wurtzite-derived Mg₂PN₃, -2% biaxial strain in the (100) plane by r²SCAN -> a-axis length 9.855 angstrom, b 5.532 angstrom, length of lattice vector c 4.598 angstrom, crystal density 3.222 g/cc, average nearest-neighbor distance ⟨d_NN⟩ 1.768 angstrom, smallest first-neighbour distance of nitrogen 1.613 angstrom [observed: Mg2PN3 (Cmc21): a = 9.705 Å (powder X-ray diffraction, on the paper's own axes)]
La4Pb3GeO4 (I4mm), on the lattice of La4SnPb3O4 by r²SCAN (remark: without LO-TO splitting) -> highest-frequency Γ mode without LO–TO splitting 495 cm^-1
In₅SnSb₃Te (P1), -3.6% uniaxial strain along [010], other dimensions held by PET-OMat-S (machine-learned potential) -> total energy per atom referenced to zero strain 8.942 meV atom⁻¹, uniaxial stress (tension positive) -2.229 GPa
MgLiCuSnS₄ (I4̄), +3% biaxial strain in the (001) plane by HSE -> average volume per atom 21.8 Å^3/atom